Simulation summary

At the r2SCAN+D3(BJ) level, trigonal ordered LiGaS$_{0.25}$Se$_{1.75}$ [No. 156] shows a D$_{calc}$ of 4.618 g/cc, an average nearest-neighbor distance ⟨d$_{NN}$⟩ of 2.445 Å, a unit cell dimension a of 3.734 Å, a cell length c of 26.55 Å and an avg. NN distance at the Li site (4 neighbors) of 2.450 Å.
At the PBE level, monoclinic ordered TiVW$_{0.5}$Mo$_{0.5}$ [No. 12] shows a D$_{calc}$ of 8.261 g/cc, an average nearest-neighbor distance ⟨d$_{NN}$⟩ of 2.694 Å, a unit cell dimension a of 8.781 Å, a b lattice parameter of 5.119 Å, a cell length c of 5.190 Å and a conventional-cell β of 124.6 deg.
At the PBEsol level, orthorhombic Nb$_{2}$SeC [No. 44] shows a D$_{calc}$ of 8.085 g/cc, an average nearest-neighbor distance ⟨d$_{NN}$⟩ of 2.359 Å, a unit cell dimension a of 3.093 Å, a b lattice parameter of 3.236 Å, a cell length c of 11.36 Å and an avg. NN distance at the Se site (6 neighbors) of 2.570 Å.
At the PBE level, cubic MgIn$_{3}$ [No. 221] shows a D$_{calc}$ of 6.033 g/cc, an average nearest-neighbor distance ⟨d$_{NN}$⟩ of 3.298 Å, a unit cell dimension a of 4.665 Å and an avg. NN distance at the In site (12 neighbors) of 3.298 Å. Experiment gives MgIn3 (Pm-3m) a = 4.6 Å (L1_2 (AuCu3 type)).
At the PBEsol level, trigonal LiCrTe$_{2}$ [No. 164] shows a D$_{calc}$ of 5.875 g/cc, an average nearest-neighbor distance ⟨d$_{NN}$⟩ of 2.771 Å, a unit cell dimension a of 4.002 Å, a cell length c of 6.401 Å and an avg. NN distance at the Li site (8 neighbors) of 2.974 Å. Experimentally, it has a = 3.951, c = 6.62 Å (175 K, neutron powder diffraction).
According to r²SCAN, In3Al5Sb8 [P3m1] has a D$_{calc}$ of 4.776 g/cc, an average nearest-neighbor distance ⟨d$_{NN}$⟩ of 2.713 Å, a unit cell dimension a of 4.455 Å, a cell length c of 29.40 Å and an avg. NN distance at the Sb site (4 neighbors) of 2.739 Å.
At the PBE level, hexagonal In$_{3}$I$_{2}$Br [No. 187] shows a D$_{calc}$ of 4.526 g/cc, an average nearest-neighbor distance ⟨d$_{NN}$⟩ of 3.440 Å, a unit cell dimension a of 4.750 Å, a cell length c of 12.74 Å and an avg. 1NN shell distance (In site) of 3.511 Å.
According to r²SCAN, monoclinic ordered CoGe$_{0.25}$Si$_{0.75}$ [No. 4] has a D$_{calc}$ of 6.952 g/cc, an average nearest-neighbor distance ⟨d$_{NN}$⟩ of 2.274 Å, a unit cell dimension a of 5.276 Å, a b lattice parameter of 5.997 Å, a cell length c of 5.928 Å and a conventional-cell β of 90.01 deg.
According to PBEsol, B2 ScAl (-0.5% (001) biaxial strain) has a D$_{calc}$ of 3.201 g/cc, an average nearest-neighbor distance ⟨d$_{NN}$⟩ of 2.894 Å, a minimum distance from Sc to its nearest neighbors of 2.894 Å, a maximum first-shell bond length around scandium of 2.894 Å and an out-of-plane strain ε$_{⊥}$ for the (001) orientation of 0.773 %.
According to PBEsol, trigonal ordered In$_{0.5}$Ga$_{0.5}$CuO$_{2}$ [No. 164] has a D$_{calc}$ of 6.338 g/cc, an average nearest-neighbor distance ⟨d$_{NN}$⟩ of 1.899 Å, a unit cell dimension a of 3.137 Å, a cell length c of 11.54 Å and an avg. NN distance at the In site (6 neighbors) of 2.146 Å.
At the PBEsol level, MgCd4S4Se [R3m] shows a D$_{calc}$ of 4.515 g/cc, an average nearest-neighbor distance ⟨d$_{NN}$⟩ of 2.515 Å, a unit cell dimension a of 4.140 Å, a cell length c of 50.63 Å and an avg. NN distance at the Cd site (4 neighbors) of 2.550 Å.
According to PBEsol, hexagonal BTaC$_{2}$ [No. 186] has a D$_{calc}$ of 8.710 g/cc, an average nearest-neighbor distance ⟨d$_{NN}$⟩ of 1.773 Å, a unit cell dimension a of 3.111 Å, a cell length c of 9.817 Å and an avg. NN distance at the Ta site (4 neighbors) of 2.021 Å.
At the PBE level, cubic AgCuCoSn [No. 216] shows a D$_{calc}$ of 9.349 g/cc, an average nearest-neighbor distance ⟨d$_{NN}$⟩ of 2.721 Å, a unit cell dimension a of 6.283 Å and an avg. NN distance at the Co site (8 neighbors) of 2.721 Å.
According to PBEsol, tetragonal GeBi$_{2}$Te$_{4}$ [No. 119] has a D$_{calc}$ of 7.331 g/cc, an average nearest-neighbor distance ⟨d$_{NN}$⟩ of 3.002 Å, a unit cell dimension a of 6.135 Å, a cell length c of 12.05 Å and an avg. NN distance at the Bi site (6 neighbors) of 3.085 Å. As measured, GeBi2Te4 (trigonal, R-3m) has a density of 7.512 g/cm³ (calculated from X-ray cell).
At the PBEsol level, cubic perovskite AgMgF3 [Pm-3m] shows a D$_{calc}$ of 5.226 g/cc, an average nearest-neighbor distance ⟨d$_{NN}$⟩ of 2.121 Å, a unit cell dimension a of 3.917 Å and an avg. NN distance at the Ag site (12 neighbors) of 2.770 Å. In experiments on it, a = 3.918 Å (cubic perovskite).
According to LDA, tetragonal WO$_{2}$Cl [No. 123] (+0.8% (001) biaxial strain) has a D$_{calc}$ of 6.154 g/cc and an average nearest-neighbor distance ⟨d$_{NN}$⟩ of 2.010 Å.
According to PBEsol, cubic MnGa$_{2}$O$_{4}$ [No. 227] has a D$_{calc}$ of 5.740 g/cc, an average nearest-neighbor distance ⟨d$_{NN}$⟩ of 2.004 Å, a unit cell dimension a of 8.425 Å and an avg. NN distance at the Ga site (6 neighbors) of 2.003 Å. As measured, it has a = 8.435 Å (spinel, partly inverse, Mn0.80Ga0.20 on tetrahedral sites).
According to r²SCAN, cubic ordered Ba$_{0.5}$Ca$_{0.5}$Hf$_{0.5}$Zr$_{0.5}$O$_{3}$ [No. 216] has a D$_{calc}$ of 6.353 g/cc, an average nearest-neighbor distance ⟨d$_{NN}$⟩ of 2.235 Å, a unit cell dimension a of 8.281 Å and an avg. NN distance at the Ba site (12 neighbors) of 2.928 Å.
At the PBE level, WZ AlAs shows a D$_{calc}$ of 3.587 g/cc, an average nearest-neighbor distance ⟨d$_{NN}$⟩ of 2.481 Å, a unit cell dimension a of 4.047 Å, a cell length c of 6.651 Å and an avg. NN distance at the Al site (4 neighbors) of 2.484 Å. Experiment gives AlAs (F-43m) a density of 3.7 g/cm³.
According to PBEsol, zincblende ZnSe [No. 216] has a D$_{calc}$ of 5.358 g/cc, an average nearest-neighbor distance ⟨d$_{NN}$⟩ of 2.440 Å, a unit cell dimension a of 5.635 Å and an avg. NN distance at the Zn site (4 neighbors) of 2.440 Å. Measurements on it find a density of 5.27 g/cm³ (Irtran 4) and a = 5.668 Å (sphalerite, 298 K).
At the PBE+D3(BJ) level, monoclinic TiPtSe$_{4}$ [No. 10] shows a D$_{calc}$ of 7.468 g/cc, an average nearest-neighbor distance ⟨d$_{NN}$⟩ of 2.539 Å, a unit cell dimension a of 5.641 Å, a b lattice parameter of 3.645 Å, a cell length c of 6.046 Å and a conventional-cell β of 91.62 deg.
According to PBE+D3(BJ), hexagonal W$_{3}$PtS$_{8}$ [No. 187] has a D$_{calc}$ of 7.854 g/cc, an average nearest-neighbor distance ⟨d$_{NN}$⟩ of 2.415 Å, a unit cell dimension a of 3.187 Å, a cell length c of 24.11 Å and an avg. NN distance at the Pt site (6 neighbors) of 2.418 Å.
At the PBE level, LiBiSe2 [R-3m] shows a D$_{calc}$ of 6.317 g/cc, an average nearest-neighbor distance ⟨d$_{NN}$⟩ of 2.880 Å, a unit cell dimension a of 4.140 Å, a cell length c of 19.86 Å and an avg. NN distance at the Li site (6 neighbors) of 2.851 Å.
At the r²SCAN level, BeCdHgSe3 [P3m1] shows a D$_{calc}$ of 6.202 g/cc, an average nearest-neighbor distance ⟨d$_{NN}$⟩ of 2.438 Å, a unit cell dimension a of 4.087 Å, a cell length c of 10.34 Å and an avg. NN distance at the Be site (4 neighbors) of 2.377 Å.
At the r²SCAN level, trigonal CSi$_{3}$O$_{8}$ [No. 156] shows a D$_{calc}$ of 2.064 g/cc, an average nearest-neighbor distance ⟨d$_{NN}$⟩ of 1.497 Å, a unit cell dimension a of 5.028 Å, a cell length c of 8.240 Å and an avg. NN distance at the C site (4 neighbors) of 1.391 Å.
According to r²SCAN, monoclinic Si$_{2}$GeSb$_{4}$ [No. 11] has a D$_{calc}$ of 4.478 g/cc, an average nearest-neighbor distance ⟨d$_{NN}$⟩ of 2.638 Å, a unit cell dimension a of 11.00 Å, a b lattice parameter of 4.083 Å, a cell length c of 11.11 Å and a conventional-cell β of 113.7 deg.
According to rev-vdW-DF2, orthorhombic InB$_{3}$N$_{4}$ [No. 25] has a D$_{calc}$ of 3.698 g/cc, an average nearest-neighbor distance ⟨d$_{NN}$⟩ of 1.526 Å, a unit cell dimension a of 2.690 Å, a b lattice parameter of 6.613 Å, a cell length c of 5.131 Å and an avg. NN distance at the In site (3 neighbors) of 1.889 Å.
According to PBEsol, trigonal Sr$_{2}$SbCl [No. 156] has a D$_{calc}$ of 3.582 g/cc, an average nearest-neighbor distance ⟨d$_{NN}$⟩ of 3.029 Å, a unit cell dimension a of 4.803 Å, a cell length c of 7.715 Å and an avg. 1NN shell distance (Sr site) of 3.175 Å.
According to PBE, orthorhombic ordered InAs$_{0.2}$Sb$_{0.8}$ [No. 44] has a D$_{calc}$ of 5.380 g/cc, an average nearest-neighbor distance ⟨d$_{NN}$⟩ of 2.799 Å, a unit cell dimension a of 4.643 Å, a b lattice parameter of 23.16 Å, a cell length c of 6.523 Å and an avg. NN distance at the In site (4 neighbors) of 2.836 Å.
At the PBE level, monoclinic PdNi$_{3}$Si$_{4}$ [No. 6] shows a D$_{calc}$ of 6.324 g/cc, an average nearest-neighbor distance ⟨d$_{NN}$⟩ of 2.321 Å, a unit cell dimension a of 5.311 Å, a b lattice parameter of 3.374 Å, a cell length c of 5.785 Å and a conventional-cell β of 90.26 deg.
According to LDA, tetragonal Ba$_{2}$TiMnO$_{6}$ [No. 123] (remark: not the ground state) has a D$_{calc}$ of 6.599 g/cc, an average nearest-neighbor distance ⟨d$_{NN}$⟩ of 2.093 Å, a unit cell dimension a of 3.917 Å, a cell length c of 7.763 Å and an avg. NN distance at the Ba site (12 neighbors) of 2.762 Å.
At the PBEsol level, rocksalt PbSe [No. 225] shows a D$_{calc}$ of 8.402 g/cc, an average nearest-neighbor distance ⟨d$_{NN}$⟩ of 3.047 Å, a unit cell dimension a of 6.093 Å and an avg. NN distance at the Pb site (6 neighbors) of 3.047 Å. Measurements on it find a density of 8.15 g/cm³ (300 K) and a = 6.147 Å (300 K).